Calculated properties

the (010) ordered In$_{0.5}$Ga$_{0.25}$Al$_{0.25}$As$_{0.75}$P$_{0.25}$ surface in Cm, #8 (8.2 Å thick film) was studied in DFT-PBEsol, where its ionization potential (IP) equals 5.2 eV.
Within DFT-PBE, a thin (110)-oriented layer of lithium tetrafluoroaluminate (film thickness ~9 Å) is found to have an ionization potential (IP) of 9.6 eV.
Within DFT-PBEsol, the (11-20) surface of CuPt-ordered InGaSb2 in R3m (6.7 Å film) is found to have an ionization potential (IP) of 4.6 eV.
A thin (110)-oriented layer of magnesium oxide (thickness ~10 Å, Zn replacing the outermost Mg atoms) was studied in HSE06@PBE, where its ionization potential (IP) equals 7.1 eV.
the (100) Li$_2$LuCl$_5$ surface in I4/m, #87 (4.0 Å thick film) was studied in DFT-PBE, where its ionization potential (IP) equals 6.7 eV.
A 2D slab of ordered Al$_{0.875}$Ga$_{0.125}$Te$_{0.5}$Se$_{0.5}$ was studied in DFT-PBEsol, where its ionization potential (IP) equals 5.2 eV.
Within DFT-PBE, the (11$\bar{2}$0) ordered Mg$_{0.2}$Zn$_{0.8}$S surface in R3m, #160 (3.9 Å thick film) is found to have an ionization potential (IP) of 6.3 eV.
As measured, TiO2 (P42/mnm) has an ionisation energy of 8.2 eV ((110) face). Within DFT-r2SCAN, the (100) surface of rutile TiO2 in P42/mnm (4.6 Å film) is found to have an ionization potential (IP) of 8.4 eV.
Within DFT-PBEsol, the (11-20) surface of LaYO3 in P-3m1 (3.8 Å film) is found to have an ionization potential (IP) of 4.4 eV.
the (100) PbRuO$_4$ surface in P$\bar{4}$2$_1$m, #113 (4.7 Å thick film) was studied in DFT (LDA), where its ionization potential (IP) equals 5.7 eV.
A 2D slab of WSSe was studied in DFT-HSE06 (remark: doubtful), where its ionization potential (IP) equals 5.5 eV.
Within DFT-r2SCAN, the (001) ordered Ge$_{0.5}$Si$_{0.5}$O$_2$ surface in P2$_1$, #4 (7.0 Å thick film) is found to have an ionization potential (IP) of 8.4 eV.
Within DFT-r2SCAN, the (100) AlB$_2$N$_2$P surface in Imm2, #44 (6.7 Å thick film) is found to have an ionization potential (IP) of 4.1 eV.
The (111) surface of cubic BaCl2 in Fm-3m (4.2 Å film) was studied in DFT (LDA), where its ionization potential (IP) equals 7.2 eV.
Within PBEsol+D3(BJ), the (11$\bar{2}$0) ordered Cd$_{0.5}$Zn$_{0.5}$Te surface in R3m, #160 (4.5 Å thick film) is found to have an ionization potential (IP) of 5.5 eV.
As measured, AlN (P63mc) has an ionisation energy of 9.5 eV (air-exposed epitaxial film, unchanged after sputter and anneal, synchrotron ARUPS). A 2D slab of aluminum nitride in P$\bar{6}$m2, #187 (3-layer stack) was studied in DFT-PBE, where its ionization potential (IP) equals 5.0 eV.